Task: estimate the PET-OMat-S (machine-learned potential) result for tetragonal Sr₂PbTi₃O₉ [P4/mmm, tetragonal] (at 4 GPa).
Answer: volume 12.1 Å³ per atom

Task: estimate the PBE result for SiGe5N8 [Pm] (+1% biaxial strain in the (001) plane).
Answer: volume 12.6 Å³ per atom

Task: estimate the PBE+D3(BJ) result for rhombohedral ordered Cd₀.₅Hg₀.₅Te [R3m, rhombohedral].
Answer: volume 35.4 Å³ per atom

Q: What does PET-OMat-S (machine-learned potential) give for trigonal Sc₃Al₂InN₆ [P31m, trigonal]?
A: The volume is 13.3 Å³ per atom.

Q: What does PET-OMat-S (machine-learned potential) give for tetragonal InSb [P4/mmm, tetragonal]?
A: The volume is 30.2 Å³ per atom.
Experiment gives InSb (F-43m) a volume of 33.85 Å³/atom (diffraction).

Q: What does SevenNet-0 (machine-learned potential) give for rhombohedral HfTi₃NbN₅ [R3m, rhombohedral] (+1% biaxial strain in the (0001) plane)?
A: The volume is 10.4 Å³ per atom.

Task: estimate the rigid-ion Morse (force field) result for tetragonal BaCaTi₂O₆ [P4/mmm, tetragonal] (-0.8% biaxial strain in the (110) plane).
Answer: volume 12.0 Å³ per atom

Task: estimate the PBE result for trigonal HfZrTi₂Mo₈ [P3m1, trigonal].
Answer: volume 17.6 Å³ per atom

Q: What does LDA give for cubic BaZrO3 [Pm-3m] (+1.6% uniaxial strain along [111])?
A: The volume is 14.5 Å³ per atom.
In experiments on unstrained BaZrO3 (Pm-3m), the volume is 14.73 Å³/atom (diffraction).

Task: estimate the r2SCAN result for tetragonal Nb₃RuCN₂ [I4mm, tetragonal].
Answer: volume 11.8 Å³ per atom

Q: What does PBE give for tetragonal SmCo₄In₂Si₄ [I-42m, tetragonal]?
A: The volume is 15.7 Å³ per atom.

Q: What does rev-vdW-DF2 give for NbW2ReS8 [Pmm2]?
A: The volume is 18.1 Å³ per atom.